Calculated properties

compound & space group & system & method & volume [Å³ per atom] & measured \\
\hline
samarium molybdenum carbide Sm2Mo2C3 & C2/m & - & r2SCAN+rVV10 & 15.5 & - \\
scandium zirconium nitride Sc2ZrN3 & Immm & - & r²SCAN & 11.6 & - \\
lutetium copper molybdenum oxide Lu16Cu15MoO48 & P-1 & - & r2SCAN+U & 10.9 & - \\
Ga2Ag2TeS3 & C2 & - & r²SCAN & 23.6 & - \\
G-phase Co16Zr6Ge7 & - & - & r²SCAN & 13.4 & - \\
gallium tin bromide Ga2SnBr6 & R3 & - & r2SCAN+rVV10 & 32.4 & - \\
actinium gallium nitride AcGaN & P4/nmm & - & r²SCAN & 20.1 & - \\
spinel Ti2LiO4 & Fd-3m & - & r²SCAN & 10.5 & volume 10.55 Å³/atom (diffraction) \\
cesium manganese phosphide CsMn2P2 & I4/mmm & - & r²SCAN & 24.4 & volume 23.87 Å³/atom (diffraction) \\
titanium vanadium gallium nitride TiVGaN & P6_3mc & - & r²SCAN & 12.3 & - \\
aluminum tin oxide Al2SnO5 & Cmcm & - & r2SCAN0 & 10.7 & - \\
Ca3Ag2Cl8 & C2/m & - & r²SCAN & 27.0 & - \\
Nb3SiN & Cmcm & - & r²SCAN & 14.1 & - \\
ZrNBr & R-3m & - & optB86b-vdW & 18.8 & ZrNBr (Pmmn): volume 21.37 Å³/atom (diffraction) \\
Mg8Cu15GeO32 & C2/m & - & r2SCAN+U & 11.0 & - \\
palladium germanide Pd7Ge & Fm-3m & - & r²SCAN & 14.9 & - \\
mercury bismuth antimonide Hg3Bi4Sb2 & C2/c & - & r²SCAN & 33.0 & - \\
intermetallic Fe2Al3 & Cm & no spin & r²SCAN & 12.1 & - \\
Li3YPt2 & P-3m1 & - & r²SCAN & 16.8 & - \\
cerium manganese silicide CeMnSi & P4/nmm & - & r²SCAN & 21.0 & - \\
calcium scandium aluminum oxide Ca16ScAl23O52 & I-4 & - & r²SCAN & 14.9 & - \\
AgInTe2 (silver indium telluride) & I-42d & - & r2SCAN+rVV10 & 33.5 & volume 33.02 Å³/atom (diffraction) \\
strontium iron palladium oxide Sr2FePdO6 & R-3 & - & r²SCAN & 11.8 & - \\
Ti6AlSn & P-6m2 & - & r²SCAN & 17.2 & - \\
lead tin selenide Pb31SnSe32 & Pm-3m & - & r2SCAN+rVV10 & 29.0 & - \\
Cu2MgSiSe3S & Cm & - & r²SCAN & 21.0 & - \\
TaAg24P7Se32 & Cm & - & r2SCANh & 24.9 & - \\
Zr6In6Sc3CTe18 & Cm & no spin & r2SCAN+rVV10 & 30.4 & - \\
Mn5Fe5Si6 & Amm2 & no spin & r²SCAN & 10.7 & - \\
tetragonal barium tungstate & - & - & HSE06+D3 & 16.4 & - \\
calcium hafnium nitride CaHfN2 & R-3m & - & r2SCAN+rVV10 & 12.9 & - \\
defect stannite zinc gallium selenide & I-42m & - & r²SCAN & 24.0 & - \\